1. Ag2Pb3 (space group P-3m1), on the lattice of Ag2Sn3: PBEsol calculated band gap Eg 0.00 eV
2. ordered Ge0.5Si0.5O2 (space group #4), -2.4% biaxial strain in the (100) plane: PBE+D3 calculated band gap Eg 4.03 eV
3. Na2La2Ti3O10 (space group I4/mmm): B3LYP calculated band gap Eg 3.97 eV [experimental value: band gap 3.5 eV (powder)]
4. B1 SrTe: GW (G0W0 from PBE) calculated band gap Eg 2.95 eV [experimental value: smallest direct gap 3.6 eV (optical spectroscopy)]